With r2SCAN+rVV10, we obtain for CdNa$_{2}$Se$_{2}$ [Pbcn, orthorhombic] an atomic volume of 26 A^3/atom.

Calculations on ScFe4Al8 [I4/mmm] with PBE yield an atomic volume of 14 A^3/atom.

With r2SCAN+rVV10, we obtain for AsLiTe$_{2}$Ti$_{2}$ [R$\bar{3}$m, rhombohedral] an atomic volume of 21 A^3/atom.

With r2SCAN, we obtain for Cr$_{2}$S [Fm$\bar{3}$m, cubic] an atomic volume of 16 A^3/atom.

Calculations on RbAcS2 [P63/mmc] with HSE06 yield an atomic volume of 33 A^3/atom.

With r2SCAN, we obtain for Li6SmOs [P4/nmm] an atomic volume of 21 A^3/atom.

Calculations on CaI$_{4}$Li$_{2}$ [I$\bar{4}$, tetragonal] with r2SCAN+rVV10 yield an atomic volume of 39 A^3/atom.

Calculations on CuKNa$_{4}$O$_{3}$ [P4mm, tetragonal] with r2SCAN yield an atomic volume of 16 A^3/atom.

With r2SCAN+rVV10, we obtain for claudetite II (arsenious oxide) an atomic volume of 16 A^3/atom. In experiments on it, the volume is 15.30 Å³/atom (diffraction).

With PBE, we obtain for Cs$_{3}$TaTe$_{4}$ [Cmc2$_{1}$, orthorhombic] an atomic volume of 51 A^3/atom.

Calculations on Ni$_{5}$Te$_{6}$Zr$_{3}$ [P3, trigonal] with r2SCAN+rVV10 yield an atomic volume of 22 A^3/atom.

With r2SCAN, we obtain for OsU [I2$_{1}$3, cubic] an atomic volume of 18 A^3/atom.

Calculations on Au$_{12}$Br$_{4}$S$_{3}$ [Fmm2, orthorhombic] with r2SCAN+rVV10 yield an atomic volume of 24 A^3/atom.

Calculations on Tb2ReOs3 [P63/mmc] with PBE yield an atomic volume of 18 A^3/atom.

Calculations on GaGe$_{2}$NaO$_{6}$ clinopyroxene with r2SCAN yield an atomic volume of 11 A^3/atom. Measurements on it find a volume of 11.46 Å³/atom (293 K, diffraction).

Calculations on chalcopyrite lithium indium ditelluride with HSE06 yield an atomic volume of 33 A^3/atom.

With r2SCAN+rVV10, we obtain for Br$_{4}$CdTl$_{2}$ [P2$_{1}$, monoclinic] an atomic volume of 34 A^3/atom.

With r2SCAN, we obtain for CsTaCl6 [C2/c] an atomic volume of 30 A^3/atom.

With r2SCAN, we obtain for Au3In [Pmmn] an atomic volume of 18 A^3/atom. In the lab, it shows a volume of 17.98 Å³/atom (diffraction).

Calculations on BLiO$_{6}$Si$_{2}$ [C2, monoclinic] with r2SCAN yield an atomic volume of 11 A^3/atom. As measured, BLiO6Si2 (P21) has a volume of 11.12 Å³/atom (diffraction).

Calculations on Rb$_{2}$S$_{4}$Se [C2/m, monoclinic] with r2SCAN+rVV10 yield an atomic volume of 27 A^3/atom.

With r2SCAN+rVV10, we obtain for BiCdTe$_{3}$Tl [P6$_{3}$mc, hexagonal] an atomic volume of 35 A^3/atom.

With r2SCAN+rVV10, we obtain for B$_{2}$HgS$_{4}$ [Ama2, orthorhombic] an atomic volume of 17 A^3/atom.

With r2SCAN, we obtain for ThTi2N4 [Pnma] an atomic volume of 12 A^3/atom.